Calculated properties

MgCd4ZnTe6 (space group Cm, No. 8), +1% biaxial strain in the (001) plane by GLLB-SC => calculated min. direct gap 1.675 eV
WO3 (space group P4/nmm) by GGA-PBEsol => calculated min. direct gap 0.536 eV [observed: WO3 (P21/c): smallest direct gap 3.5 eV (direct optical gap, photoelectrochemical)]
ordered GaP0.75As0.25 (space group Pmm2, No. 25) by LDA => calculated min. direct gap 1.311 eV
Pb4Sn2Ta2O13 (space group Imm2, No. 44) by HSE06 => calculated min. direct gap 3.000 eV
ordered Ba0.5Sr0.5TiO3 (space group P4/mmm, No. 123), +2.4% biaxial strain in the (100) plane by revPBE => calculated min. direct gap 1.911 eV [observed: Ba0.5Sr0.5TiO3 (alloy, Pm-3m): smallest direct gap 3.96 eV (film, optical transmittance)]
ScAlP2 (space group P3m1) by GGA-PBEsol => calculated min. direct gap 1.718 eV
ordered In0.5Sc0.5N (space group P3m1, No. 156), on the lattice of InGaN2 by vdW-DF => calculated min. direct gap 0.853 eV
Bi2Te2Se, two-dimensional (2D) nanosheet by HSE06@PBE => calculated min. direct gap 1.786 eV
Mg2CdCaSe4 (space group Cm, No. 8), +3% biaxial strain in the (001) plane by GLLB-SC => calculated min. direct gap 3.401 eV
K3TaNb2O9 (space group P4mm, No. 99), +2% uniaxial strain along [110] by GGA-PBEsol => calculated min. direct gap 2.182 eV
ordered Zr0.5Ti0.5Ge2O6 (space group C2, No. 5), +1.2% shear strain between [001] and [010] by GGA-PBE => calculated min. direct gap 3.267 eV
ordered Hf0.75Zr0.25O2 (space group P-4m2, No. 115) by PBE+rVV10L => calculated min. direct gap 4.375 eV
LuBiIn2O6 (space group P-3m1, No. 164) by HSEsol => calculated min. direct gap 3.239 eV
spinel magnesium indium oxide by HSEsol => calculated min. direct gap 3.435 eV
Ba2YGaS5 (space group Cmc21), -1% biaxial strain in the (010) plane by GGA-PBE => calculated min. direct gap 1.743 eV
Ca6P3Br2Cl (space group P31m, No. 157) by PBE0@PBE => calculated min. direct gap 3.482 eV